compound & symmetry & system & functional & remark & result & experiment \\
\hline
(110) TaNb₂W₃ surface & P4/mmm & d_slab = 9.1 Å & PET-OMat-S (machine-learned potential) & - & surface energy 2.73 J/m2 & - \\
ErIr₂Si₂ & I4/mmm & - & PBEsol & - & density of states within about 0.4 eV of the Fermi level 1.165 states/eV per atom; spin polarisation near the Fermi level -74.33 %; largest spin moment on one atom 2.548 μB & ordered moment 8.76 μB (for Er, neutron diffraction and Mössbauer study) \\
(110) Zr₅Se₄ surface & I4/m & d_slab = 14.6 Å & HSE06 & - & work function 3.45 eV & - \\
LaNi₃Cu₂ & P6/mmm & neutral copper vacancy defect, 36-site supercell & HSE12s & - & density of states within about 0.4 eV of the Fermi level 0.351 states/eV per atom & - \\
FeTaTe₃ & P2₁/m & 2D slab, number of layers: 2 & HSE06+D3(BJ) & doubtful & spin polarisation near the Fermi level -32.86 % & - \\
ordered Sn₀.₆Ge₀.₁Si₀.₃ & P1 & neutral antisite silicon on the tin sublattice (site 4 of 6), 30-atom simulation cell, with respect to the elemental phases & MACE-MPA-0 (machine-learned potential) & - & defect formation energy 0.13 eV & - \\
(010) NaPSe₃ surface & C2/m & d_slab = 15.3 Å & PBEsol & - & surface energy 0.20 J/m2 & - \\
Mg₂MnBr₆ & P-31m & - & r2SCAN+rVV10 & - & volume 26.5 Å³/atom & - \\
ordered Pb₄CdTe₁.₅S₀.₅Se₃ & Pm & - & GAM & doubtful & mean electron mass 0.17 m_e & - \\
Ti3CrRu4 & P4/mmm & (110) surface, 4.3 Å film & PBEsol+DMFT & - & largest lasting moment of a d shell in the paramagnet 3.308 μB; largest instantaneous moment of a d shell 3.627 μB & - \\
BiSe₂ & C2/m & 2D slab, number of layers: 2 & rVV10 & - & ionization energy 5.01 eV & - \\
Nb15Rh & Pm-3m & Ta substituting for Nb (site 4 of 4), 1 in 30 & BEEF-vdW & doubtful: it includes the strain energy of another functional's geometry & substitution energy -0.01 eV & - \\